Formula	Space group	Case	Method	Remark	ω_max(Γ) [1/cm]	measured
HgCd2S3	No. 156	-	PBEsol	without LO-TO splitting	291	-
TaP	No. 109	external pressure of 4 GPa	PET-OMAD-S (machine-learned potential)	without LO-TO splitting	404	TaP (I41md) at ambient pressure: highest zone-centre phonon = 411 cm⁻¹ (single crystal, Raman at room temperature)
B19 MoIr	Pmma	-	PBEsol	without LO-TO splitting	227	-
antiperovskite Ni3InN	-	-	PET-OMAD-S (machine-learned potential)	without LO-TO splitting	532	-
wurtzite AlP	-	-	PBEsol	without LO-TO splitting	434	-
Hg2SeTe	No. 160	-	PET-OMAD-S (machine-learned potential)	without LO-TO splitting	159	-
TiVC2	No. 123	-	r2SCAN	without LO-TO splitting	683	-
HgZnS2	No. 156	-	Stillinger-Weber (force field)	without LO-TO splitting	449	-
AgAl3	No. 139	-	PET-OMAD-S (machine-learned potential)	without LO-TO splitting	276	-
KLaS2	R-3m	-	PET-OMAD-S (machine-learned potential)	without LO-TO splitting	226	-
niccolite (NiAs)	-	external pressure of 2 GPa	PET-OMAD-S (machine-learned potential)	without LO-TO splitting	305	-
NaCl-type YSe	-	-	PBE	without LO-TO splitting	200	-
A15 V3Pt	No. 223	-	PBEsol	without LO-TO splitting	299	-
SrSi2	No. 191	-	PBE	without LO-TO splitting	380	-
SnSiO4	I41/a	-	PBEsol	without LO-TO splitting	885	-
RhAgCu2	P4/mmm	-	r2SCAN	without LO-TO splitting	238	-